Simulation summary

Within LDA, BaPt$_{2}$P (#141) is found to have a volume of 25.2 Å³ per atom.
Within PET-MAD-S 1.6 (machine-learned potential), YPd$_{6}$Sb (#123) (+1.2% uniaxial strain parallel to [001]) is found to have an energy relative to the unstrained cell of 0.920 meV/atom and a uniaxial stress, positive in tension of 1.460 GPa.
Within r²SCAN+rVV10, WNbRe$_{2}$Te$_{8}$ (#44) (remark: doubtful: the average over energy may be far from the value at the Fermi level itself, and can even change the other way) is found to have a density of states within about 0.4 eV of the Fermi level of 0.537 states/eV per atom.
Within r2SCAN, Y$_{2}$CoIr$_{2}$Rh (#12) is found to have a lattice constant a of 8.789 Å, a lattice constant b of 5.334 Å, a lattice constant c of 5.163 Å, a density of 11.81 g/cm³, a mean distance to the nearest neighbour of 2.710 Å and a β of the conventional cell of 122.7 °.
In$_{4}$Al$_{2}$P$_{3}$Sb$_{2}$As (#146) ((10$\bar{1}$0) in-plane biaxial strain of -2.25%) was studied in evGW@r²SCAN, where its calculated smallest direct gap equals 0.483 eV.
RbClF$_{6}$ (#166) was studied in PBEsol, where its shear modulus (Hill average) equals 6.40 GPa, its Young's modulus (Hill average) equals 16.71 GPa, its elastic constant C11 equals 24.67 GPa, its elastic constant C12 equals 10.11 GPa and its elastic constant C13 equals 7.75 GPa.
Sb$_{2}$S$_{2}$Te (#139) was studied in r²SCAN+D4, where its density of states within about 0.2 eV of the Fermi level equals 0.263 states/eV per atom.
Within r²SCAN+D3(BJ), TiPt$_{2}$Se$_{3}$Te$_{3}$ (#157) is found to have a lattice constant a of 6.545 Å, a lattice constant c of 6.011 Å, a density of 7.878 g/cm³ and a mean distance to the nearest neighbour of 2.564 Å.
Within LDA, KZnInCl$_{6}$ (#149) (remark: doubtful: it includes the strain energy of another functional's geometry) is found to have a formation energy of -1.50 eV per atom.
HgAsSb (#156) was studied in r2SCAN (remark: doubtful: it relaxed to a cell whose proportions differ from the given one's by over 8%), where its lowest optical phonon at the zone centre (negative if imaginary) equals 47.56 cm⁻¹.
CoFe5 (Amm2) (+2.4% uniaxial strain along [100], other dimensions held) was studied in MEAM (force field), where its energy relative to the unstrained cell equals 6.233 meV/atom and its uniaxial stress, positive in tension equals 6.902 GPa.
Nb$_{6}$CuAsP (#174) ((0001) in-plane biaxial strain of +1.2%) was studied in PBEsol, where its volume equals 16.3 Å³ per atom.
PtNi$_{6}$Ge (#187) (AFM stacking of FM (0001) layers) was studied in PBEsol, where its magnetic moment equals 0.19 μB per atom.
Within r²SCANh, Ca4NiO6 (R-3c) is found to have a calculated smallest direct gap of 2.629 eV.
LiCN (#59) was studied in HSE06, where its volume equals 12.1 Å³ per atom. In experiments on LiCN (Pnma), the volume is 17.69 Å³/atom (diffraction).
MnFe$_{4}$Pd$_{2}$Ni (#123) (+2.4% uniaxial strain parallel to [100]) was studied in PBEsol (remark: doubtful: two programs disagree under PBEsol), where its extinction coefficient at 589 nm equals 4.124 and its extinction coefficient at 193 nm equals 1.896.